According to r²SCAN with independent particles and HSE06's gap, at long wavelengths, Al2Te3 [Cmc21] (gap: HSE06, wavelength: 589, thickness: 500) has an independent-particle refractive index in the long-wavelength limit of 2.74 and an independent-particle birefringence Δn in the long-wavelength limit of 0.151.

According to r²SCAN+U with independent particles and r²SCAN+U's gap, at long wavelengths, monoclinic Ca2 Fe1 O6 Os1 [#8] (gap: own, wavelength: 589, thickness: 50) has an independent-particle refractive index in the long-wavelength limit of 2.68 and an independent-particle birefringence Δn in the long-wavelength limit of 0.072.

At the r²SCAN with independent particles and HSE06's gap, at long wavelengths level, monoclinic Au8 S16 Sc7 Y1 [#6] (gap: HSE06, wavelength: 589, thickness: 500) shows an independent-particle refractive index in the long-wavelength limit of 2.77 and an independent-particle birefringence Δn in the long-wavelength limit of 0.335.

At the r²SCAN with independent particles and HSE06's gap, at long wavelengths level, Li3Sc4Ni4Zn3Sb7 [Imm2] (gap: HSE06, wavelength: 193, thickness: 500) shows an independent-particle refractive index in the long-wavelength limit of 4.12 and an independent-particle birefringence Δn in the long-wavelength limit of 0.014.

According to r²SCAN with independent particles and G0W0's gap, at long wavelengths, Ca6NbO8 [Cmmm] (gap: G0W0, wavelength: 589, thickness: 500) has an independent-particle refractive index in the long-wavelength limit of 1.95 and an independent-particle birefringence Δn in the long-wavelength limit of 0.243.

According to r²SCAN with independent particles and HSE06's gap, at long wavelengths, orthorhombic Ir1 S2 Se1 Y1 [#62] (gap: HSE06, wavelength: 800, thickness: 500) has an independent-particle refractive index in the long-wavelength limit of 3.36 and an independent-particle birefringence Δn in the long-wavelength limit of 0.382.

According to r²SCAN+rVV10 with independent particles and G0W0's gap, at long wavelengths, perovskite strontium hafnium sulfide (gap: G0W0, wavelength: 248, thickness: 500) has an independent-particle refractive index in the long-wavelength limit of 2.59 and an independent-particle birefringence Δn in the long-wavelength limit of 0.040.

According to r²SCAN with independent particles and HSE06's gap, at long wavelengths, orthorhombic Hf1 Mo1 O7 Ti1 [#63] (gap: HSE06, wavelength: 589, thickness: 500) has an independent-particle refractive index in the long-wavelength limit of 2.33 and an independent-particle birefringence Δn in the long-wavelength limit of 0.286.

According to r²SCAN+U with independent particles and HSE06's gap, at long wavelengths, orthorhombic CrVO4 (chromium(III) vanadate) [#31] (gap: HSE06, wavelength: 193, thickness: 500) has an independent-particle refractive index in the long-wavelength limit of 2.76 and an independent-particle birefringence Δn in the long-wavelength limit of 0.263.

At the r²SCAN with independent particles and G0W0's gap, at long wavelengths level, Sn4O7 [P42/m] (gap: G0W0, wavelength: 589, thickness: 500) shows an independent-particle refractive index in the long-wavelength limit of 2.11 and an independent-particle birefringence Δn in the long-wavelength limit of 0.191.

According to r²SCAN with independent particles and G0W0's gap, at long wavelengths, NaAgF4 [I4/mcm] (gap: G0W0, wavelength: 193, thickness: 500) has an independent-particle refractive index in the long-wavelength limit of 1.61 and an independent-particle birefringence Δn in the long-wavelength limit of 0.129.

At the r²SCAN with independent particles and HSEsol's gap, at long wavelengths level, HgZnSi2As4 [I-4] (gap: own, wavelength: 1064, thickness: 500) shows an independent-particle refractive index in the long-wavelength limit of 3.43 and an independent-particle birefringence Δn in the long-wavelength limit of 0.022.

At the r²SCAN+U with independent particles and r²SCAN+U's gap, at long wavelengths level, tetragonal Fe3O4 (ferrosoferric oxide) [#76] (gap: own, wavelength: 700, thickness: 300) shows an independent-particle refractive index in the long-wavelength limit of 2.49 and an independent-particle birefringence Δn in the long-wavelength limit of 0.037. Experimentally, Fe3O4 (magnetite, Fd-3m) has a refractive index of 2.42 (visible).

At the r²SCAN with independent particles and HSE06's gap, at long wavelengths level, Zn9Ga4Te11 [Cm] (gap: HSE06, wavelength: 589, thickness: 500) shows an independent-particle refractive index in the long-wavelength limit of 2.95 and an independent-particle birefringence Δn in the long-wavelength limit of 0.025.

According to r²SCAN with independent particles and HSE06's gap, at long wavelengths, orthorhombic Ga1 Mn1 S4 Sc1 [#62] (gap: HSE06, wavelength: 589, thickness: 500) has an independent-particle refractive index in the long-wavelength limit of 2.47 and an independent-particle birefringence Δn in the long-wavelength limit of 0.086.

According to r²SCAN with independent particles and HSE06's gap, at long wavelengths, monoclinic O26 Sn7 Ti6 [#15] (gap: HSE06, wavelength: 589, thickness: 500) has an independent-particle refractive index in the long-wavelength limit of 2.14 and an independent-particle birefringence Δn in the long-wavelength limit of 0.039.

According to r²SCAN+U with independent particles and HSE06's gap, at long wavelengths, orthorhombic Fe1 Li2 O4 Rh1 [#74] (gap: HSE06, wavelength: 193, thickness: 500) has an independent-particle refractive index in the long-wavelength limit of 2.28 and an independent-particle birefringence Δn in the long-wavelength limit of 0.056.

According to r²SCAN with independent particles and HSEsol's gap, at long wavelengths, tetragonal Al1 As4 Ga1 Si1 Zn1 [#82] (gap: own, wavelength: 589, thickness: 500) has an independent-particle refractive index in the long-wavelength limit of 3.14 and an independent-particle birefringence Δn in the long-wavelength limit of 0.001.

According to r²SCAN+rVV10 with independent particles and HSE06's gap, at long wavelengths, monoclinic Mo5 S6 Se7 Si3 Te3 [#6] (gap: HSE06, wavelength: 589, thickness: 500) has an independent-particle refractive index in the long-wavelength limit of 2.96 and an independent-particle birefringence Δn in the long-wavelength limit of 0.637.

According to r²SCAN+U with independent particles and HSE06's gap, at long wavelengths, NbMoO4 [P-421m] (gap: HSE06, wavelength: 633, thickness: 200) has an independent-particle refractive index in the long-wavelength limit of 2.57 and an independent-particle birefringence Δn in the long-wavelength limit of 0.144.

At the r²SCAN with independent particles and HSE06's gap, at long wavelengths level, monoclinic O14 Si4 Sr1 Ta2 [#8] (gap: HSE06, wavelength: 589, thickness: 500) shows an independent-particle refractive index in the long-wavelength limit of 1.71 and an independent-particle birefringence Δn in the long-wavelength limit of 0.085.

According to r²SCAN+rVV10 with independent particles and HSE06's gap, at long wavelengths, trigonal Lu2 S4 Zn1 [#164] (gap: HSE06, wavelength: 589, thickness: 500) has an independent-particle refractive index in the long-wavelength limit of 2.41 and an independent-particle birefringence Δn in the long-wavelength limit of 0.002.

According to r²SCAN with independent particles and G0W0's gap, at long wavelengths, rhombohedral Ca1 N3 O3 Ta2 Y1 [#146] (gap: G0W0, wavelength: 589, thickness: 500) has an independent-particle refractive index in the long-wavelength limit of 2.51 and an independent-particle birefringence Δn in the long-wavelength limit of 0.222.

At the r²SCAN+rVV10 with independent particles and G0W0's gap, at long wavelengths level, orthorhombic PdO2 (palladium(IV) oxide) [#58] (gap: G0W0, wavelength: 248, thickness: 500) shows an independent-particle refractive index in the long-wavelength limit of 4.21 and an independent-particle birefringence Δn in the long-wavelength limit of 0.143.

According to r²SCAN+rVV10 with independent particles and G0W0's gap, at long wavelengths, orthorhombic LiInTe2 (lithium indium ditelluride) [#26] (gap: G0W0, wavelength: 589, thickness: 500) has an independent-particle refractive index in the long-wavelength limit of 2.47 and an independent-particle birefringence Δn in the long-wavelength limit of 0.006.

According to r²SCAN+rVV10 with independent particles and HSE06's gap, at long wavelengths, orthorhombic KCdCl3 (potassium trichlorocadmate) [#62] (gap: HSE06, wavelength: 589, thickness: 500) has an independent-particle refractive index in the long-wavelength limit of 1.76 and an independent-particle birefringence Δn in the long-wavelength limit of 0.018. As measured, it has a refractive index of 1.7 (powder, at 589 nm, least principal value, grain immersion in white light).

According to r²SCAN with independent particles and HSE06's gap, at long wavelengths, monoclinic Ge1 N4 Ti1 Zn2 [#7] (gap: HSE06, wavelength: 589, thickness: 500) has an independent-particle refractive index in the long-wavelength limit of 2.41 and an independent-particle birefringence Δn in the long-wavelength limit of 0.039.

At the r²SCAN with independent particles and r²SCANh's gap, at long wavelengths level, orthorhombic Au3 Ga4 Na1 S8 [#55] (gap: own, wavelength: 589, thickness: 500) shows an independent-particle refractive index in the long-wavelength limit of 2.40 and an independent-particle birefringence Δn in the long-wavelength limit of 0.242.

At the r²SCAN with independent particles and HSE06's gap, at long wavelengths level, orthorhombic Mg2 O8 Ti3 [#31] (gap: HSE06, wavelength: 589, thickness: 500) shows an independent-particle refractive index in the long-wavelength limit of 2.08 and an independent-particle birefringence Δn in the long-wavelength limit of 0.190.

At the r²SCAN+U with independent particles and r²SCAN+U's gap, at long wavelengths level, triclinic La1 O12 Ti7 [#1] (gap: own, wavelength: 589, thickness: 30) shows an independent-particle refractive index in the long-wavelength limit of 2.82 and an independent-particle birefringence Δn in the long-wavelength limit of 0.255.

At the r²SCAN with independent particles and HSE06's gap, at long wavelengths level, monoclinic B2 Mo1 O6 [#5] (gap: HSE06, wavelength: 589, thickness: 500) shows an independent-particle refractive index in the long-wavelength limit of 1.68 and an independent-particle birefringence Δn in the long-wavelength limit of 0.040.

According to r²SCAN with independent particles and HSE06's gap, at long wavelengths, monoclinic N1 O5 Ta2 Y1 [#7] (gap: HSE06, wavelength: 589, thickness: 500) has an independent-particle refractive index in the long-wavelength limit of 2.25 and an independent-particle birefringence Δn in the long-wavelength limit of 0.011.